Simulation summary

## YAl6 [P4/nbm]
DFT (r2SCAN) results
mean atomic volume: 19.3 Å^3/atom

## Zn3GaAl12 [P4/mmm]
DFT (r2SCAN) results
mean atomic volume: 15.8 Å^3/atom

## ZrNiSb [P-6m2]
DFT (r2SCAN) results
mean atomic volume: 18.6 Å^3/atom

## ScAg2In [Fm-3m]
DFT (r2SCAN) results
mean atomic volume: 19.1 Å^3/atom
lab value: volume 18.97 Å³/atom (diffraction)

## Na3Pu3SnSe8 [R-3m]
r2SCAN+rVV10 results
mean atomic volume: 27.4 Å^3/atom

## La2MnIr3 [R-3m]
DFT (r2SCAN) results
mean atomic volume: 19.1 Å^3/atom

## C24H20CdN10O6 [P-1]
r2SCAN+rVV10 results
mean atomic volume: 9.7 Å^3/atom

## AgScSnSe3 [Pnma]
r2SCAN+rVV10 results
mean atomic volume: 24.6 Å^3/atom

## Cs7Au5H2 [Immm]
DFT (r2SCAN) results
mean atomic volume: 37.8 Å^3/atom

## ordered Na1.5Li0.5CeO3 [C2/m]
DFT (r2SCAN) results
mean atomic volume: 13.8 Å^3/atom

## Ti4C2Se [Cmcm]
DFT (r2SCAN) results
mean atomic volume: 12.9 Å^3/atom

## C10H7N3S2 [P2_1/m]
r2SCAN+rVV10 results
mean atomic volume: 11.3 Å^3/atom
lab value: volume 11.91 Å³/atom (diffraction)

## LuTiSi [P4/nmm]
DFT (r2SCAN) results
mean atomic volume: 19.4 Å^3/atom

## Sr2TmNbO6 [Imm2]
DFT (r2SCAN) results
mean atomic volume: 14.2 Å^3/atom

## Fr3RhO3 [P2_1/m]
r2SCAN+rVV10 results
mean atomic volume: 26.5 Å^3/atom

## Sc12RhIn3 [P4/mmm]
DFT (r2SCAN) results
mean atomic volume: 22.4 Å^3/atom

## Rh2Pt8Sn [C2/m]
DFT (r2SCAN) results
mean atomic volume: 15.4 Å^3/atom

## Am5V2O12 [C2/m]
r2SCAN+U results
mean atomic volume: 13.7 Å^3/atom

## RbNp2Cl7 [Cmmm]
r2SCAN+rVV10 results
mean atomic volume: 32.7 Å^3/atom

## ordered SrSn1.5Ge0.5 [Imm2]
DFT (r2SCAN) results
mean atomic volume: 31.6 Å^3/atom

## K2BaPb3O8 [R3m]
DFT (r2SCAN) results
mean atomic volume: 18.0 Å^3/atom

## NiN2S2 [C2/m]
r2SCAN+rVV10 results
mean atomic volume: 18.0 Å^3/atom

## Ba2Pt [Fm-3m]
DFT (r2SCAN) results
mean atomic volume: 37.5 Å^3/atom

## CuMg31O32 [P4/mmm]
r2SCAN+U results
mean atomic volume: 9.3 Å^3/atom

## Tl2DyGaI6 [R3]
r2SCAN+rVV10 results
mean atomic volume: 42.3 Å^3/atom

## CoNiZnAl [P4mm]
DFT (r2SCAN) results
mean atomic volume: 11.6 Å^3/atom

## ordered CsCdAs0.5P0.5 [P4mm]
r2SCAN+rVV10 results
mean atomic volume: 29.9 Å^3/atom

## Sr3AuZn [Pmmn]
DFT (r2SCAN) results
mean atomic volume: 36.2 Å^3/atom

## Ba2Mg4InSi3 [P-4m2]
DFT (r2SCAN) results
mean atomic volume: 25.3 Å^3/atom

## NaRa4CuO4(CO3)2 [I-42m]
DFT (r2SCAN) results
mean atomic volume: 15.5 Å^3/atom

## Cu9Au2Zn [P4/mmm]
DFT (r2SCAN) results
mean atomic volume: 12.7 Å^3/atom

## Ca2YAu6 [C2/m]
DFT (r2SCAN) results
mean atomic volume: 21.2 Å^3/atom